Q: What does DFT (LDA) give for B3PAsSb [Imm2, orthorhombic]?
A: The density is 5.170 g/cm³, the mean distance to the nearest neighbour is 2.050 Å, the lattice constant a is 3.392 Å, the lattice constant b is 3.396 Å, the lattice constant c is 14.50 Å and the mean distance from the B site to its 4 nearest neighbours is 2.086 Å.

Task: estimate the rev-vdW-DF2 result for W2SbP2 [P63/mmc].
Answer: density 10.89 g/cm³, mean distance to the nearest neighbour 2.517 Å, lattice constant a 3.201 Å, lattice constant c 18.96 Å and mean distance from the W site to its 3 nearest neighbours 2.442 Å

Task: estimate the DFT-PBE result for Al3BP4 [P-43m, cubic].
Answer: density 2.440 g/cm³, mean distance to the nearest neighbour 2.178 Å, lattice constant a 5.275 Å and mean distance from the P site to its first shell of neighbours 2.064 Å

Experiment gives MgZn2 (η', distorted Ni2In (B8_2) type, P21/m) a density of 4.34 g/cm³ (density from lattice constants, precipitate in Al-Zn-Mg alloy, electron diffraction).
Task: estimate the DFT (r2SCAN) result for C15 MgZn2 [Fd-3m] (started as Fd-3m).
Answer: density 5.359 g/cm³, mean distance to the nearest neighbour 2.718 Å, lattice constant a 7.271 Å and shortest distance from Zn to another atom 2.571 Å

In experiments on LiIrF6 (R-3), a = 5.061, c = 13.626 Å (299 K, synchrotron powder XRD).
Q: What does DFT-PBE give for LiIrF6 [R-3, rhombohedral]?
A: The density is 4.742 g/cm³, the mean distance to the nearest neighbour is 1.932 Å, the lattice constant a is 5.263 Å, the lattice constant c is 13.71 Å and the mean distance from the Ir site to its 6 nearest neighbours is 1.915 Å.

Q: What does DFT (LDA) give for Ba2BiTaO6 [P4/mmm, tetragonal]?
A: The density is 8.232 g/cm³, the mean distance to the nearest neighbour is 2.235 Å, the lattice constant a is 4.242 Å, the lattice constant c is 8.526 Å and the mean distance from the Ba site to its 12 nearest neighbours is 3.007 Å.

Task: estimate the PBE+D3(BJ) result for In2SbAs [P4mm, tetragonal].
Answer: density 6.919 g/cm³, mean distance to the nearest neighbour 2.873 Å, lattice constant a 4.706 Å, lattice constant c 4.620 Å and mean distance from the As site to its 4 nearest neighbours 2.835 Å

Q: What does DFT (r2SCAN) give for Sn4ZnTe5 [I4/mmm, tetragonal]?
A: The density is 6.349 g/cm³, the mean distance to the nearest neighbour is 2.976 Å, the lattice constant a is 4.461 Å, the lattice constant c is 30.98 Å and the mean distance from the Te site to its first shell of neighbours is 3.105 Å.

Task: estimate the DFT-PBEsol result for Sn3P4 [P63/m, hexagonal].
Answer: density 3.959 g/cm³, mean distance to the nearest neighbour 2.515 Å, lattice constant a 10.70 Å, lattice constant c 4.065 Å and mean distance from the P site to its 3 nearest neighbours 2.533 Å

Q: What does DFT-PBE give for sodium yttrium oxide [I41/amd, tetragonal]?
A: The density is 4.313 g/cm³, the mean distance to the nearest neighbour is 2.299 Å, the lattice constant a is 4.623 Å, the lattice constant c is 10.37 Å and the mean distance from the Y site to its 6 nearest neighbours is 2.317 Å.

Task: estimate the DFT-PBE result for MnCoPd3Pt3 [Pmm2].
Answer: density 14.26 g/cm³, mean distance to the nearest neighbour 2.738 Å, lattice constant a 3.894 Å, lattice constant b 3.894 Å, lattice constant c 7.819 Å and mean distance from the Pt site to its 12 nearest neighbours 2.757 Å

Task: estimate the DFT (r2SCAN) result for Zr3TiO6S2 [Pm, monoclinic].
Answer: density 4.619 g/cm³, mean distance to the nearest neighbour 2.088 Å, lattice constant a 5.648 Å, lattice constant b 3.491 Å, lattice constant c 8.783 Å and β of the conventional cell 90.63 °

Q: What does DFT-PBEsol give for In2AlP3 [P3m1, trigonal]?
A: The density is 4.086 g/cm³, the mean distance to the nearest neighbour is 2.450 Å, the lattice constant a is 4.059 Å, the lattice constant c is 9.955 Å and the mean distance from the P site to its 4 nearest neighbours is 2.488 Å.

In experiments on BaAgAs (P63/mmc), a = 4.607, c = 8.915 Å (powder XRD).
Q: What does DFT (r2SCAN) give for BaAgAs [P63/mmc, hexagonal]?
A: The density is 6.363 g/cm³, the mean distance to the nearest neighbour is 2.946 Å, the lattice constant a is 4.629 Å, the lattice constant c is 9.005 Å and the mean distance from the Ba site to its 12 nearest neighbours is 3.494 Å.

Experiment gives Ti3AlC (Pm-3m) a = 4.156 Å (perovskite).
Task: estimate the DFT-PBEsol result for antiperovskite Ti3AlC.
Answer: density 4.264 g/cm³, mean distance to the nearest neighbour 2.243 Å, lattice constant a 4.143 Å and mean distance from the Al site to its 12 nearest neighbours 2.929 Å

Q: What does DFT-PBE give for TlIn [Imma]?
A: The density is 9.168 g/cm³, the mean distance to the nearest neighbour is 3.442 Å, the lattice constant a is 6.905 Å, the lattice constant b is 9.717 Å and the lattice constant c is 6.893 Å.